Cr₃RuAs₄ (P2/m, #10) was studied in revPBE, where its density of states within about 0.2 eV of the Fermi level equals 0.562 states/eV per atom, its spin polarisation near the Fermi level equals 18.25 % and its largest spin moment on one atom equals 2.539 μB.

Within DFT (PBEsol), NbSiC2 (P63mc) is found to have a density of states within about 0.4 eV of the Fermi level of 0.405 states/eV per atom.

Within r2SCAN meta-GGA, CaH2GeO4 (I-42d) is found to have a density of 3.631 g/cm³, a mean distance to the nearest neighbour of 1.430 Å, a lattice constant a of 7.089 Å, a lattice constant c of 6.506 Å and a mean distance from the Ca site to its 8 nearest neighbours of 2.509 Å.

Within vdW-DF, Li₂Mn₃TaO₈ (C2/m, #12) is found to have a volume of 11 Å³ per atom.

HfV2MoN4 (P2/m) was studied in DFT (PBE), where its volume equals 10 Å³ per atom.

Within DFT (PBE), fluorite-type CoSi2 (Fm-3m) (+1% uniaxial strain along [111]) (remark: without LO-TO splitting) is found to have a top optical phonon of 331 cm⁻¹.

TiMo₃N₄ (C2/m, #12) was studied in PET-OMAD-S (machine-learned potential), where its energy of formation equals -0.9 eV per atom.

BiSbCl (Cm, #8) was studied in PET-OMAD-S+D3(BJ) (machine-learned potential), where its energy of formation equals -0.4 eV per atom.

Within PET-OMAD-S (machine-learned potential), Zr2CS MAX phase (P63/mmc) (+1.2% biaxial strain in the (11-20) plane) is found to have an energy relative to the unstrained cell of 4.248 meV/atom and a mean in-plane stress, positive in tension of 3.744 GPa.

Within PET-OMAD-S+D3(BJ) (machine-learned potential), WMoS₂Se₂ (Pm, #6) is found to have a bulk modulus of 77 GPa.

Within DFT (PBEsol), wurtzite GaAs (P6₃mc, #186) (remark: without LO-TO splitting) is found to have a top optical phonon of 264 cm⁻¹. Experiment gives GaAs (P63mc) a highest zone-centre phonon of 267 cm⁻¹ (nanostructure, Raman scattering at room temperature).

IrCo2 (P3m1) (at 6 GPa) was studied in SevenNet-0 (machine-learned potential), where its volume equals 12 Å³ per atom.

Within DFT (PBEsol), RuWC2 (P3m1) is found to have a computed band gap of 0.0 eV.

Co₂PtO₄ (Imma, #74) was studied in r2SCAN meta-GGA (remark: not the ground state), where its energy of formation equals -0.9 eV per atom.

Within DFT (PBE), Co₂FeCd (Fm3̄m, #225) (remark: without LO-TO splitting) is found to have a top optical phonon of 234 cm⁻¹.

Within PET-OMat-S (machine-learned potential), Ge₅C₃ (P4̄3m, #215) is found to have a bulk modulus of 125 GPa.

Within r2SCAN meta-GGA, a 2D slab of TiSn₃S₈ is found to have a mean distance to the nearest neighbour of 2.519 Å, a height between the outermost atoms of 2.951 Å, a lattice constant a of 3.609 Å, a lattice constant b of 12.61 Å and a mean distance from the Ti site to its 6 nearest neighbours of 2.470 Å.

Within DFT (PBEsol), Cd₄TeSSe₂ (P3m1, #156) (under biaxial strain of -1.5% in the (0001) plane) is found to have a volume of 28 Å³ per atom.

EuIn₂SiGe (I4mm, #107) was studied in DFT (PBE) (remark: doubtful), where its density of states within about 0.2 eV of the Fermi level equals 0.431 states/eV per atom and its spin polarisation near the Fermi level equals 7.85 %.

CsRbSnI6 (F-43m) was studied in HSE06 hybrid DFT, where its computed smallest direct gap equals 0.700 eV.

A 2D slab of HfTaSe₂Te₂ (in the unit cell of HfVSe₂Te₂) was studied in DFT (PBE), where its density of states within about 0.2 eV of the Fermi level equals 0.458 states/eV per atom.

Within PET-OMAD-S (machine-learned potential), LiOsO₃ (R3̄c, #167) is found to have a volume of 10 Å³ per atom.

Within DFT (PBEsol), MoP (P-6m2) (+1.2% biaxial strain in the (0001) plane) is found to have a density of states within about 0.2 eV of the Fermi level of 0.415 states/eV per atom, a mean Fermi velocity of 5.934 10⁵ m/s, an energy relative to the unstrained cell of 4.749 meV/atom and a mean in-plane stress, positive in tension of 4.559 GPa.

Within WC, B₂NSb (R3m, #160) is found to have a volume of 12 Å³ per atom.

Within DFT (PBE), EuOs₄Sb₁₂ (Im3̄, #204) is found to have a largest spin moment on one atom of 6.806 μB.

Al2AsN (P4/mmm) (-4.5% uniaxial strain along [100]) was studied in PBE+D3(BJ), where its volume equals 13 Å³ per atom.

VNbO₄ (I4̄m2, #119) was studied in DFT (PBEsol), where its density equals 4.816 g/cm³, its mean distance to the nearest neighbour equals 1.969 Å, its lattice constant a equals 3.857 Å, its lattice constant c equals 9.635 Å and its shortest distance from V to another atom equals 1.970 Å.

Within DFT (PBE), Ti (Im-3m) (remark: doubtful: the cell is unstable against strain in DFT) is found to have an elastic constant C11 of 91.69 GPa, an elastic constant C12 of 115.9 GPa and an elastic constant C44 of 40.41 GPa.

fluorite-type CrH₂ was studied in DFT (PBEsol) (remark: not the ground state), where its volume equals 6 Å³ per atom.

NbZrC₂ (R3̄m, #166) (in the unit cell of HfZrC₂) was studied in DFT (PBE), where its density of states within about 0.2 eV of the Fermi level equals 0.343 states/eV per atom, its mean Fermi velocity equals 5.962 10⁵ m/s, its Drude plasma energy (mean over directions) equals 5.266 eV, its Drude plasma energy (in the basal plane) equals 5.120 eV, its Drude plasma energy (along c) equals 5.547 eV and its resistivity times mean free path, ρλ (mean over directions) equals 11.38 10⁻¹⁶ Ω m².

TiNbN₂ (P4/mmm, #123) (+2% uniaxial deformation along [100], cell otherwise fixed) was studied in rVV10 (remark: doubtful), where its energy relative to the unstrained cell equals 5.273 meV/atom.

NiAl5 (C2/m) (-4.5% uniaxial strain along [100]) was studied in r2SCAN meta-GGA, where its density of states within about 0.2 eV of the Fermi level equals 0.321 states/eV per atom, its energy relative to the unstrained cell equals 12.01 meV/atom and its uniaxial stress, positive in tension equals -6.451 GPa.